Computed values

Crystal & Space group & System & Functional & Remark & Result & experimental value \\
\hline
TiCrCN & R3m & - & SevenNet-l3i5 (machine-learned potential) & not the ground state & minimum optical phonon frequency ω_min at the Γ point (imaginary modes negative) 70.84 cm⁻¹ & - \\
hafnium silicate & I4̄m2, no. 119 & using the HfTiO₄ cell parameters & SevenNet-l3i5 (machine-learned potential) & without LO-TO splitting & top zone-centre optical mode 651 cm⁻¹ & unstrained HfSiO4 (I41/amd): highest zone-centre phonon 1022 cm⁻¹ (powder, Raman spectroscopy) \\
Ti₂CS₂ & I4/mmm, no. 139 & at 8 gigapascals & PBE+D3(BJ) & - & ΔV/V -12.24 % & - \\
ScBa₂TaO₆ & Pmmm, no. 47 & using the ScPb₂TaO₆ cell parameters & GGA-PBEsol & doubtful & directionally averaged hole effective mass (harmonic mean) 0.700 m₀ & - \\
SnSe₂O₆ & Pa3̄, no. 205 & under uniaxial strain of -0.75% in the [001] direction & r²SCAN & - & E_strain 0.139 meV atom⁻¹; longitudinal stress in uniaxial tension (+) or compression (−) -0.270 GPa & - \\
titanium dioxide & P3₂21, no. 154 & under biaxial strain of +0.8% in the (0001) plane & GGA-PBE & - & volume 20.3 Å³ per atom & unstrained TiO2 (P42/mnm): volume 10.38 Å³/atom (diffraction) \\
Ruddlesden–Popper Ba₃Sn₂O₇ & - & - & optB88-vdW & - & electron band mass 0.36 m₀ & - \\
Sn₄GeS₃Te₂ & R3m, no. 160 & - & HSE03 & doubtful: the gap is so narrow that the bands may be crossed or inverted & theoretical minimum direct band gap 0.244 eV & - \\
SnGeSb₄Te₈ & Cm, no. 8 & +2% strain along [001], no Poisson relaxation & GGA-PBE & - & theoretical minimum direct band gap 0.197 eV & - \\
TiMo7 & C2/m & -2% uniaxial strain along [001] & EAM (force field) & - & E_strain 5.844 meV atom⁻¹; longitudinal stress in uniaxial tension (+) or compression (−) -6.112 GPa & - \\
LaSnAlTiO₆ & F4̄3m, no. 216 & - & GGA-PBE & doubtful & directionally averaged hole effective mass (harmonic mean) 0.872 m₀ & - \\
Yb₃SnO & Pm3̄m, no. 221 & - & LAK & - & near-Fermi-level density of states (DOS, window half-width ≈ 0.2 eV) 0.035 states/eV per atom & - \\
magnesium germanium arsenide & Pna2₁, no. 33 & - & GLLB-SC & - & directionally averaged hole effective mass (harmonic mean) 0.259 m₀ & - \\
MnAl2O4 spinel & Fd-3m & -0.8% biaxial strain in the (001) plane & r²SCAN & - & theoretical minimum direct band gap 3.217 eV & - \\
HT-clinoenstatite magnesium metasilicate & - & +1% strain along [100], no Poisson relaxation & HSE06@PBE & - & theoretical minimum direct band gap 6.471 eV & unstrained MgSiO3 (enstatite, Pbca): band gap 8.8 eV (300 K, normal-incidence specular reflectance) \\
ZrSi & Fm-3m & - & GGA-PBE & - & near-Fermi-level density of states (DOS, window half-width ≈ 0.2 eV) 0.250 states/eV per atom; mean Fermi speed 4.397 10⁵ m/s; GH 46.13 GPa; Young's modulus (Voigt–Reuss–Hill average) 121.9 GPa; elastic stiffness coefficient c11 267.1 GPa; elastic stiffness coefficient c12 37.10 GPa & - \\
AuCu₅Cl₆ & R3, no. 146 & - & LDA & doubtful: it relaxed to a cell whose proportions differ from the given one's by over 8% & volume 17.5 Å³ per atom & - \\
EuFe₄Sb₁₂ & Im3̄, no. 204 & - & PBE+U & - & volume 23.0 Å³ per atom & - \\
Sn₃Pb₃Si₂ & P3m1, no. 156 & under uniaxial strain of +1% in the [11̄00] direction & MACE-MPA-0 (machine-learned potential) & - & volume 33.7 Å³ per atom & - \\
Al₄P₃As & P4̄m2, no. 115 & - & GFN1-xTB (tight binding) & - & elastic stiffness coefficient c44 46.29 GPa; Hill-averaged Poisson ratio 0.282; empirical Vickers hardness estimate 5.355 GPa; longitudinal sound velocity vl (polycrystalline) 6.617 km/s; polycrystalline transverse sound velocity 3.647 km/s; elastic Debye temperature θD 435.4 K & - \\
K2PdH4 & I4/mmm & - & r²SCAN & - & unit-cell edge length a 5.826 Å; c-axis lattice parameter 7.609 Å; crystal density 2.426 g cm⁻³; ⟨dNN⟩ 1.987 Å & - \\
TiWTe8 & P422 & - & optB88-vdW & - & volume 30.7 Å³ per atom & - \\
ZrSnS₃Se & P3m1, no. 156 & under biaxial strain of -2.4% in the (0001) plane & MACE-MPA-0+D3(BJ) (machine-learned potential) & - & volume 22.2 Å³ per atom & - \\
Cs₂SnGeBr₆ & P4/m, no. 83 & (100) plane strained biaxially by +2.4%, remaining dimensions unchanged & GGA-PBE & - & theoretical minimum direct band gap 0.470 eV & unstrained Cs2SnGeBr6 (alloy, Pm-3m): band gap 1.9 eV (diffuse reflectance) \\